crystal & symmetry & measured & method & remark & V/N [A^3/atom] \\
\hline
silver bifluoride & #166 & - & PET-MAD-S 1.6 (machine-learned potential) & - & 13.8 \\
Cd$_2$MgS$_3$ & #8 & - & PET-MAD-S 1.6 (machine-learned potential) & - & 24.4 \\
spinel cadmium indate & - & volume 13.75 Å³/atom (diffraction) & MACE-MPA-0+D3(BJ) (machine-learned potential) & - & 14.2 \\
Fe3Co2Ni & P2/m & - & GGA-PBE & - & 11.6 \\
SrTiO3 & P4mm & SrTiO3 (Pm-3m): volume 11.85 Å³/atom (diffraction) & PET-MAD-S 1.6+D3(BJ) (machine-learned potential) & - & 11.8 \\
VNb & #65 & - & GGA-PBE & - & 15.9 \\
Ti$_2$PbBaO$_6$ & #107 & - & MACE-MPA-0 (machine-learned potential) & - & 14.2 \\
BAlN$_2$ & #156 & - & GGA-PBEsol & - & 8.2 \\
AuPt & #123 & - & GGA-PBEsol & - & 15.9 \\
HfZrAl6 & Cmcm & - & AM05 & - & 16.9 \\
AlGaNAs & #160 & - & GGA-PBEsol & - & 16.5 \\
ferrous chloride & #136 & FeCl2 (R-3m): volume 21.91 Å³/atom (diffraction) & MACE-MPA-0 (machine-learned potential) & not the ground state & 22.3 \\
hexagonal zinc sulfide & - & volume 19.81 Å³/atom (diffraction) & PET-MAD-S 1.6+D3(BJ) (machine-learned potential) & - & 19.3 \\
ZrO2 & P42/nmc & volume 11.16 Å³/atom (diffraction) & GGA-PBE & - & 11.6 \\
zinc-blende SnC & F-43m & - & MACE-MPA-0+D3(BJ) (machine-learned potential) & - & 15.7 \\
Cs2SiCl6 & Fm-3m & - & SevenNet-l3i5 (machine-learned potential) & - & 32.3 \\
ordered Sn$_{0.625}$Ge$_{0.125}$Si$_{0.25}$ & #121 & - & PET-OMat-S (machine-learned potential) & - & 30.5 \\
ordered PbSe$_{0.75}$S$_{0.25}$ & #221 & - & SevenNet-0 (machine-learned potential) & - & 29.3 \\
Cd3ZnSe2Te2 & P3m1 & - & PET-OMat-S+D3(BJ) (machine-learned potential) & - & 30.1 \\
PtSeTe & #164 & - & PBE+D3(BJ) & - & 21.8 \\
4H-ZnSe & P63mc & ZnSe (F-43m): volume 22.76 Å³/atom (diffraction) & PET-OMat-S (machine-learned potential) & - & 23.6 \\
In3Ga3AsSb5 & Cm & - & GGA-PBE & - & 32.1 \\
Al$_2$YLaO$_6$ & #123 & - & GGA-PBE & - & 10.7 \\
Ga$_2$AsBi & #156 & - & PET-OMat-S (machine-learned potential) & - & 28.7 \\
SnGeSb$_2$Te$_3$Se$_2$ & #8 & - & GGA-PBE & - & 31.7 \\
BiSb$_5$Te$_9$ & #8 & - & r²SCAN+D3(BJ) & - & 33.1 \\
GeS2 & P3221 & GeS2 (I-42d): volume 22.88 Å³/atom (diffraction) & MACE-MPA-0+D3(BJ) (machine-learned potential) & - & 22.4 \\
InNaTe$_2$ & #140 & volume 31.53 Å³/atom (diffraction) & PET-OMat-S (machine-learned potential) & - & 32.3 \\
RuRe & #164 & - & GGA-PBE & - & 14.4 \\
Ni$_2$Ru$_2$PdPtSi$_3$ & #38 & - & MACE-MPA-0 (machine-learned potential) & - & 12.9 \\
Sn$_6$Ge$_8$Si$_5$C & #6 & - & GGA-PBEsol & - & 24.1 \\
InNi$_2$Sb & #31 & - & PET-OMat-S (machine-learned potential) & - & 16.9 \\